Computed values

Experimentally, Ru (P63/mmc) has a volume of 13.55 Å³/atom (diffraction). According to MS2, Ru (R-3m) has a cell volume per atom of 13.5 A^3/atom.

At the PET-OMat-S+D3(BJ) (machine-learned potential) level, ZrSn<sub>2</sub>S<sub>4</sub>Se<sub>2</sub> (P3m1) shows a cell volume per atom of 23.2 A^3/atom.

At the BEEF-vdW level, InCu<sub>3</sub>S<sub>2</sub> (C2/m) shows a reciprocal of the direction-averaged inverse hole effective mass of 1.154 m₀.

Experiment gives unstrained HfSe2 (1T, P-3m1) a smallest direct gap of 2.02 eV (reflectivity). At the LDA+SOC level, 1T-HfSe<sub>2</sub> (P-3m1) (shear strain of +1.8% between the [1-100] and [11-20] directions) (remark: doubtful: the gap is so narrow that the bands may be crossed or inverted) shows a calculated minimum direct band gap of 0.962 eV.

At the DFT-PBEsol level, PbGe<sub>2</sub>Te<sub>3</sub> (Cm) shows a compression modulus of 40 GPa.

At the DFT-HSE06 level, AgMg<sub>5</sub> (P-62m) shows an electronic density of states near the Fermi level (within about 0.4 eV) of 0.263 states/eV per atom and a highest phonon frequency at q = 0 for the cell used in the calculation of 276.8 cm⁻¹.

According to DFT-r2SCAN, ZnGe (Cmc2<sub>1</sub>) has a density of 5.727 g/cm³, a mean nearest-neighbour (NN) spacing of 2.490 Å, a lattice parameter a of 2.675 Å, a cell parameter along the b axis of 8.331 Å, a c-axis lattice parameter of 7.183 Å and a Zn-site bond length averaged over the 4 nearest neighbours of 2.550 Å.

At the DFT-PBEsol level, Bi<sub>2</sub>OS<sub>2</sub> (Cmc2<sub>1</sub>) (remark: without LO-TO splitting) shows an ω<sub>max</sub>(Γ) of 418 cm⁻¹.

According to rVV10, HfPtS<sub>2</sub>Se<sub>2</sub> (C2/m) has a G<sub>Hill</sub> of 19.97 GPa, a Young's modulus (Voigt–Reuss–Hill average) of 50.47 GPa and a Poisson's ratio (Hill) of 0.264.

According to rVV10, 1T-PtS<sub>2</sub> (P-3m1) (biaxial ε<sub>∥</sub> = +1.5%, (10-10) plane) has a minimum optical phonon frequency ω<sub>min</sub> at the Γ point (imaginary modes negative) of 268.5 cm⁻¹.

At the HSE12s level, Mn<sub>3</sub>HgTe<sub>4</sub> (P1) (+3% [010] uniaxial strain, lateral dimensions fixed) shows a highest spin moment of any atom of 4.740 μB, a strain energy per atom of 6.054 meV atom⁻¹ and a longitudinal stress in uniaxial tension (+) or compression (−) of 1.900 GPa.

When SrAg2SiS4 (tetragonal Ag2BaGeS4 type, I-42m) is measured, the band gap is 2.08 eV (powder, diffuse reflectance). At the r²SCAN0 level, SrAg2SiS4 (I222) shows a calculated band gap E<sub>g</sub> of 2.69 eV.